Computed values

At the PBEsol level, a Br₄Cu₂Zn(101) slab (No. 121) (14.9 Å film) shows a VBM depth below vacuum of 5.48 eV.

According to r2SCAN+SOC, a Ba₂F₆Mg(101̄0) slab (No. 164) (19.9 Å film) has a VBM depth below vacuum of 6.19 eV.

At the SG4 level, a CoPS(010) slab (No. 14) (13.4 Å film) shows a VBM depth below vacuum of 4.84 eV.

According to HISS, a BiO₄Y(001) slab (No. 13) (8.2 Å film) has a VBM depth below vacuum of 9.04 eV.

According to MS1, a Ga₂SSeTe(010) slab (No. 8) (9.7 Å film) has a VBM depth below vacuum of 5.69 eV.

At the HISS level, an As₂Mg₂Sr(112̄0) slab (No. 164) (4.4 Å film) shows a VBM depth below vacuum of 4.87 eV.

At the r2SCAN level, a BiNbO₄(010) slab (No. 15) (5.6 Å film) shows a VBM depth below vacuum of 7.83 eV.

According to SOGGA, the (11-20) surface of KMg2Cd2As3 (R-3m) (6.6 Å film) has a VBM depth below vacuum of 4.45 eV.

According to revTPSS, an ultrathin sheet of CaI₆Sr₂ (No. 12) (2 layers) has a VBM depth below vacuum of 6.86 eV.

According to r2SCAN-L, a sheet of BiSeBr (P63mc) (3 layers) (remark: doubtful) has a VBM depth below vacuum of 6.57 eV.

At the r2SCAN level, a BeLiN(001) slab (No. 14) (11.8 Å film) shows a VBM depth below vacuum of 5.05 eV.

At the HSE06 level, the (11-20) surface of KRuTeO6 (P312) (5.2 Å film) (remark: not the ground state) shows a VBM depth below vacuum of 6.36 eV.

At the r2SCAN level, a Bi₂Sr₃(0001) slab (No. 167) (10.8 Å film) shows a VBM depth below vacuum of 2.20 eV.

According to r2SCAN, a TeZn(101̄0) slab (No. 186) (11.1 Å film) has a VBM depth below vacuum of 5.36 eV. Experiment gives TeZn (cubic) an ionisation energy of 5.76 eV (298 K, photoelectric threshold).

At the r2SCAN level, a Ca₂N₂S(010) slab (No. 15) (3.9 Å film) shows a VBM depth below vacuum of 3.03 eV.

At the EV93 level, a sheet of SnSe (P21/m) (1 layer) (remark: doubtful: the cells may differ in a second way, such as a distortion that only some of them made, so their differences needn't come from the stated change) shows a VBM depth below vacuum of 3.82 eV. Experimentally, SnSe (orthorhombic (GeS-type, Pnma)) has an ionisation energy of 4.92 eV ((100) face, XPS secondary cut-off).

At the LDA level, a Ga₂SnTe(110) slab (No. 122) (10.9 Å film) shows a VBM depth below vacuum of 4.60 eV.

At the r2SCAN level, a Be₂HgSe₄Zn(010) slab (No. 8) (7.7 Å film) shows a VBM depth below vacuum of 6.03 eV.

According to r2SCAN, a Pb₂SSe(001) slab (No. 129) (12.3 Å film) has a VBM depth below vacuum of 4.56 eV.

According to LDA, an ultrathin sheet of HfS₈TiZr₂ (No. 3) (1 layer) has a VBM depth below vacuum of 6.44 eV.

At the HISS+SOC level, an In₂SSe(110) slab (No. 31) (7.6 Å film) shows a VBM depth below vacuum of 6.26 eV.

According to BEEF-vdW, a sheet of TiGeTe4 (Cmc21) (2 layers) has a VBM depth below vacuum of 4.79 eV.

According to HSE12s, an Al₂AsGa₄Sb₅(100) slab (No. 5) (6.4 Å film) has a VBM depth below vacuum of 5.21 eV.

At the PBEsol level, an Al₂Ga₃P₃Sb₂(112̄0) slab (No. 160) (8.1 Å film) shows a VBM depth below vacuum of 5.02 eV.